Au3Pt (C2/m, #12) by r²SCAN -> formation energy 0.0 eV/atom
LiMoO6P (P21/c, #14) by r²SCAN -> volume 12 Å³/atom; vs experiment: volume 12.47 Å³/atom (293 K, diffraction)
CCrNiSi2Y2 (Cm, #8) by r²SCAN -> elastic constant (C11) 250 GPa, elastic constant (C12) 63.3 GPa, elastic constant (C13) 56.4 GPa, elastic constant (C22) 238 GPa, elastic constant (C23) 94.0 GPa, elastic constant (C33) 208 GPa
Ga4LaSr2 (Immm, #71) by r²SCAN -> mean Bader charge (Sr) 1.30 e, mean Bader charge (La) 1.48 e, mean Bader charge (Ga) -1.02 e
AgF6HgNi (C2/c, #15) by r²SCAN+U -> mean Bader charge (Ag) 1.27 e, mean Bader charge (Hg) 1.33 e, mean Bader charge (Ni) 1.51 e, mean Bader charge (F) -0.69 e
GePd2SiSr (P4/nmm, #129) by HSE06 -> calculated band gap 0.0 eV
Cu13CrSi3S16 (P-43n) by r²SCAN -> nearest neighbours (Si–S) 2.15 Å, nearest neighbours (Cr–S) 2.18 Å, nearest neighbours (Cu–S) 2.27 Å
Sr2Ni3 (Cmce) by r²SCAN -> mean Bader charge (Sr) 1.20 e, mean Bader charge (Ni) -0.80 e
C40H18F10O8 (P-1, #2) by r²SCAN+rVV10 -> volume 10 Å³/atom
CdHgTe2 (Pbcn, #60) by HSE06 -> calculated least direct gap 1.50 eV, calculated band gap with spin-orbit coupling 1.24 eV, calculated least direct gap with spin-orbit coupling 1.24 eV
double perovskite lanthanum magnesium titanate by r²SCAN -> electron density of states mass 2.9 m_e, effective density of conduction states at 300 K 1.2e+20 per cm³, distance to the next conduction band 0.00 eV, hole mass 2.3 m_e, hole density of states mass 3.2 m_e, effective density of valence states at 300 K 1.5e+20 per cm³
FeGaZn2 (I4/mmm, #139) by r²SCAN -> states at the Fermi level per eV per atom of its element (Fe 3d) 0.80, states at the Fermi level per eV per atom of its element (Zn 3d) 0.009, states at the Fermi level per eV per atom of its element (Ga 4s) 0.063, states at the Fermi level per eV per atom of its element (Ga 4p) 0.15
FeLaMnO5 (Pbam, #55) by r²SCAN+U -> mean Bader charge (La) 2.20 e, mean Bader charge (Mn) 2.00 e, mean Bader charge (Fe) 1.88 e, mean Bader charge (O) -1.22 e
O4V2Zn (Cm, #8) by r²SCAN+U -> elastic constant (C46) 17.6 GPa
RhSb (Pnma) by r²SCAN -> interband ε2 (0.5 eV) 42, interband ε2 (0.75 eV) 22, interband ε2 (1 eV) 14, interband ε2 (1.25 eV) 16, interband ε2 (1.5 eV) 18, interband ε2 (2 eV) 21
F6MgNa2Ni (P21/c, #14) by r²SCAN+U -> net magnetic moment 0.0 μB/atom